Task: estimate the r2SCAN result for Ba2Pd3PtY2 in Pmm2, No. 25.
Answer: calculated band gap 0.00 eV

Task: estimate the HSE06+D3 result for wurtzite AlP.
Answer: calculated band gap 2.64 eV
Experiment gives AlP (F-43m) a band gap of 2.45 eV (300 K, indirect).

Q: What does PBEsol give for Li4MoO5 in C2/c, No. 15?
A: The calculated band gap is 2.99 eV.

Task: estimate the r2SCAN+rVV10 result for Na2LaPt2 in P-3m1.
Answer: calculated band gap 0.00 eV

Task: estimate the HSE06 result for O5SiW in Cc, No. 9.
Answer: calculated band gap 4.60 eV

Q: What does r2SCAN give for Cd3LaP3 in Pnma, No. 62?
A: The calculated band gap is 0.73 eV.
As measured, Cd3LaP3 (hexagonal ScAl3C3-type, P63/mmc) has a band gap of 0.73 eV (powder, diffuse reflectance).

Q: What does HSE06 give for Be12HgS13 in R3, No. 146?
A: The calculated band gap is 4.09 eV.

Task: estimate the vdW-DF3-opt2 result for CsO3Sb in R-3, No. 148.
Answer: calculated band gap 2.52 eV

Q: What does r2SCAN+rVV10 give for tetragonal TlInTe2 in I4/mcm?
A: The calculated band gap is 0.72 eV.
In experiments on TlInTe2 (I4/mcm), the band gap is 0.86 eV (indirect).

Q: What does r2SCAN give for Cl24Cu5Ga5Hg2 in P2, No. 3?
A: The calculated band gap is 0.51 eV.

Task: estimate the DD-r2SCANH with spin-orbit coupling result for tetragonal BiOCl in P4/nmm.
Answer: calculated band gap 3.76 eV
When BiOCl (P4/nmm) is measured, the band gap is 3.3 eV (matlockite, indirect, approximate).

Task: estimate the r2SCAN result for BeLi2O2 in I-42d, No. 122.
Answer: calculated band gap 7.44 eV

Task: estimate the HSE06 result for hexagonal La2O3.
Answer: calculated band gap 5.29 eV
Experiment gives it a band gap of 6.0 eV (indirect, approximate).

Q: What does optB86b-vdW give for ZrCl in R-3m?
A: The calculated band gap is 0.00 eV.

Task: estimate the HSE06 result for Ba2Se4Si in Pnma, No. 62.
Answer: calculated band gap 3.09 eV

Q: What does GW (G0W0 from r2SCAN) give for AsI3Zn3 in Amm2, No. 38 (start: r²SCAN)?
A: The calculated band gap is 2.64 eV.